Computed values

Formula  Space group  Case  Functional  Remark  Result  observed
cubic intermetallic Mg4Sc3Ag  Im-3m, no. 229  -  LDA (VWN)  -  theoretical band gap 0.00 eV  -
tetragonal WFe2ScN (tungsten iron scandium nitride)  P4/mmm, no. 123  -  r2SCAN  -  magnetic moment 0.00 Bohr magnetons per atom  -
monoclinic Sc2AlN3 (scandium aluminum nitride)  C2/c, no. 15  -  GW (G0W0@HSE06)  -  theoretical minimum direct band gap 2.990 eV  -
monoclinic Mg2Se3O  P2_1, no. 4  on the lattice of Mg2S3O  r2SCAN  -  mean nearest-neighbor separation 2.094 Å; avg. 1NN shell distance (Se site) 2.192 Å  -
orthorhombic Zr2VB4 (zirconium vanadium boride)  Immm, no. 71  -2.4% biaxial strain in the (001) plane  r2SCAN  without LO-TO splitting  maximum zone-center phonon frequency (no LO-TO splitting) 898 cm⁻¹  -
monoclinic SrSnHgO2Cl2  Cm, no. 8  -  r2SCAN  -  atomic volume 21.6 Å3/atom  -
orthorhombic intermetallic NbPt2  Immm, no. 71  -0.8% biaxial strain in the (001) plane  PBEsol  without LO-TO splitting  maximum zone-center phonon frequency (no LO-TO splitting) 207 cm⁻¹  -
tetragonal CaSr3S4 (calcium strontium sulfide)  P4/mmm, no. 123  -  HSE06  -  theoretical minimum direct band gap 3.432 eV  -
Nb2SbAu9  P-3m1  -  PBEsol  -  bulk elastic modulus 156 GPa  -
tetragonal Sr2Li2CoO2S2  I4/mmm, no. 139  +1.5% uniaxial strain along [001]  PBEsol  -  density of states within about 0.2 eV of the Fermi energy 0.283 states/eV per atom; spin polarization ratio near the Fermi energy -67.95 %; maximum spin magnetic moment on a single atom 1.605 μB; elastic strain energy 0.769 meV per atom; longitudinal stress in uniaxial tension (+) or compression (−) 1.270 GPa  -
trigonal BaCa2Br6 (barium calcium bromide)  P-31m, no. 162  +2.4% uniaxial strain along [0001]  PET-OMat-S (machine-learned potential)  -  atomic volume 38.5 Å3/atom  -
rhombohedral MgZn4S5 (magnesium zinc sulfide)  R-3m, no. 166  -  PBEsol  -  enthalpy of formation -0.74 eV per atom  -
orthorhombic Ni5As (nickel arsenide)  Cmmm, no. 65  -  rev-vdW-DF2  doubtful: it includes the strain energy of another functional's geometry  enthalpy of formation -0.10 eV per atom  -
monoclinic KSbS2  C2/c, no. 15  -0.75% uniaxial strain along [010]  r2SCAN  -  theoretical minimum direct band gap 1.895 eV  unstrained KSbS2 (C2/c): band gap 1.67 eV (polycrystal, 300 K, database entry flagged as not calculated)
rhombohedral CdAl4P4S  R3m, no. 160  -  HSE12  -  theoretical minimum direct band gap 3.554 eV  -
zinc-blende aluminum nitride  -  -2% uniaxial strain along [110]  evGW0@r²SCAN  -  theoretical band gap 5.11 eV  unstrained AlN (zinc blende, F-43m): band gap 5.34 eV (indirect)
NbPd  P4/nmm  -  PBEsol+SOC  -  density of states within about 0.2 eV of the Fermi energy 0.778 states/eV per atom; mean Fermi velocity ⟨vF⟩ 3.658 10⁵ m/s  -
rhombohedral KPtF6 (potassium hexafluoroplatinate(V))  R-3, no. 148  -  SevenNet-l3i5 (machine-learned potential)  -  G_VRH 7.52 GPa; Hill-averaged Young's modulus 19.38 GPa; c11 26.78 GPa; c12 10.98 GPa; c13 7.12 GPa; c33 33.88 GPa  -
triclinic Pb2Hg4Se3S3  P1, no. 1  -  evGW0@r²SCAN  -  theoretical minimum direct band gap 2.136 eV  -
Ga2Al5P4Sb3  R3m  +4.5% biaxial strain in the (11-20) plane, other dimensions held  r2SCAN  -  frequency of the lowest Γ-point optical mode (negative values denote imaginary frequencies) 36.99 cm⁻¹  -
hexagonal Ti4GeC2Sb  P-6m2, no. 187  -  HSE03  -  theoretical band gap 0.00 eV  -
ZrTiSi2  Pmn21  -  PBEsol  -  enthalpy of formation -0.92 eV per atom  -
cubic intermetallic MgAu4Sn  F-43m, no. 216  -  LDA  -  frequency of the lowest Γ-point optical mode (negative values denote imaginary frequencies) -66.15 cm⁻¹  -
orthorhombic Mg4SnS3Se2  Imm2, no. 44  -  PET-OMAD-S (machine-learned potential)  -  atomic volume 19.9 Å3/atom  -